Crystal  Space group  Case  expt.  Functional  Remark  Result
Zn<sub>2</sub>STe  P-4m2  -2.25% (110) biaxial strain  -  rev-vdW-DF2  -  mean atomic volume 24 Å³/atom
GaCuSSe  P3m1  uniaxially strained by +1.5% along [0001]  -  PBEsol  -  mean atomic volume 20 Å³/atom
hexagonal Y<sub>2</sub>O<sub>3</sub>  P-3m1  -  Y2O3 (Ia-3): band gap 5.6 eV (approximate value)  PBEsol  -  computed E<sub>g</sub>^dir 4.714 eV
Hf3S4Se2  P-3m1  +0.75% shear strain between [0001] and [1-100]  -  HSEsol  -  computed E<sub>g</sub>^dir 1.678 eV
AsTe  Fm-3m  -  -  PBE+D3  -  computed bandgap 0.0 eV
Au<sub>3</sub>Pd<sub>3</sub>Ge<sub>2</sub>  R-3m  at 4 GPa  -  PBE  -  mean atomic volume 16 Å³/atom
GeScInTe<sub>4</sub>  Cmme  -  -  PBE  -  electronic density of states near the Fermi level (within about 0.4 eV) 0.391 states/eV per atom
SiGeS<sub>4</sub>  P2<sub>1</sub>  -  -  PBE+D3  -  computed E<sub>g</sub>^dir 1.902 eV
ZnLi<sub>3</sub>  I4/mmm  -  -  PBEsol  -  lowest zone-centre optic mode frequency (negative when imaginary) 171.1 cm-1
As  Pm-3m  -  -  r2SCAN+D3(BJ)  doubtful  mean Fermi speed 16.63 10⁵ m/s
Al<sub>12</sub>MoNbTi<sub>2</sub>  Pmmm  -1% (100) biaxial strain  -  PBEsol  -  longest Ti–X distance (X = first-shell neighbor) 2.840 Å; out-of-plane strain ε<sub>⊥</sub> for the (100) orientation 0.646 %
KLiSb2F12  R-3m  -  -  PET-MAD-S 1.6+D3(BJ) (machine-learned potential)  -  formation energy per atom -2.7 eV atom⁻¹
ZnSnO<sub>2</sub>  P4mm  at 1 GPa  -  PBE+D3+U  -  electron band mass 0.48 m_e
Al2SeS  R3m  on the lattice of Ga2SeS  -  HSE06@PBE  -  computed E<sub>g</sub>^dir 3.026 eV
face-centered cubic Au  -  -  C44 42 GPa (fcc)  PBE  -  elastic stiffness c44 28.66 GPa
TiWN  P31m  -  -  r2SCAN  -  electronic density of states near the Fermi level (within about 0.2 eV) 0.396 states/eV per atom
cotunnite (PbCl<sub>2</sub>)  Pnma  -  volume 25.91 Å³/atom (diffraction)  PBEsol  -  mean atomic volume 25 Å³/atom
B-type La2O3  C2/m  -  La2O3 (P-3m1): density 6.51 g/cm³ (theoretical full density)  PBE  -  mass density 6.399 g/cm^3; mean distance to the closest neighbouring atom 2.402 Å; a 14.70 Å; b-axis lattice constant 3.814 Å; c-axis lattice parameter 9.207 Å; β (conventional cell) 100.6 degrees
Sn<sub>3</sub>Si<sub>5</sub>  R3m  keeping the Ge<sub>3</sub>Si<sub>5</sub> lattice  -  r2SCAN  -  electronic density of states near the Fermi level (within about 0.2 eV) 0.066 states/eV per atom
Rh2O3(II)-type In<sub>2</sub>O<sub>3</sub>  -  -  In2O3 (Ia-3): optical gap 3.7 eV (roughly, the onset of strong absorption, above a weak onset, at an unstated temperature)  PBEsol  -  computed E<sub>g</sub>^dir 0.892 eV
Pb<sub>2</sub>ScAsO<sub>6</sub>  Fm-3m  -  -  MACE-MPA-0 (machine-learned potential)  -  formation energy per atom -1.9 eV atom⁻¹
CdLi<sub>2</sub>GeSe<sub>4</sub>  I-42m  -  -  SevenNet-l3i5+D3(BJ) (machine-learned potential)  without LO-TO splitting  highest phonon wavenumber at q = 0 (without LO–TO splitting) 371 cm-1
rock-salt YBi  Fm-3m  -  -  LDA  -  mean atomic volume 29 Å³/atom
LuIn2GaO6  P-6m2  -  -  PBE  -  mean atomic volume 13 Å³/atom
hexagonal diamond Si  P63/mmc  -  highest zone-centre phonon 516 cm⁻¹ (4-layer polytype, powder, Raman at room temperature)  MACE-MPA-0 (machine-learned potential)  without LO-TO splitting  highest phonon wavenumber at q = 0 (without LO–TO splitting) 420 cm-1
cubic ZrPbO<sub>3</sub>  -  starting symmetry: Pmmm  density 7.9826 g/cm³ (cubic perovskite, 520 K, X-ray density from lattice constant), a = 4.16 Å (cubic perovskite, paraelectric, 523 K)  PBE  -  mass density 7.840 g/cm^3; mean distance to the closest neighbouring atom 2.267 Å; a 4.186 Å; shortest interatomic distance involving Pb 2.960 Å
hcp Ag  -  -0.75% (0001) biaxial strain  -  EAM (force field)  without LO-TO splitting  highest phonon wavenumber at q = 0 (without LO–TO splitting) 171 cm-1
ZrCl<sub>4</sub>  P2/c  +0.75% (010) biaxial strain  -  PBE+D3(BJ)  -  longest Cl–X distance (X = first-shell neighbor) 2.677 Å; out-of-plane strain ε<sub>⊥</sub> for the (010) orientation -0.535 %
WSSe  P3m1  uniaxially strained by +1.5% along [11-20]  WSSe (alloy, P63/mmc): optical gap 1.77 eV (1 layer, micro-photoluminescence peak)  PBE  -  computed E<sub>g</sub>^dir 0.997 eV
Sb<sub>2</sub>Se<sub>3</sub>  -  nanosheet, biaxial in-plane strain ε = +2%  -  HSE06  -  EA 4.5 eV
Nb<sub>2</sub>Ta<sub>4</sub>N<sub>3</sub>  C2/m  -  -  MACE-MPA-0 (machine-learned potential)  -  formation energy per atom -0.9 eV atom⁻¹
ZnSiO3  Ibam  -1% biaxial strain in the (100) plane  -  PBEsol  -  directional harmonic mean hole mass ⟨1/m<sub>h</sub>*⟩⁻¹ 2.317 m_e; strain energy E<sub>s</sub> 0.808 meV atom⁻¹; average in-plane stress (tensile positive) -0.689 GPa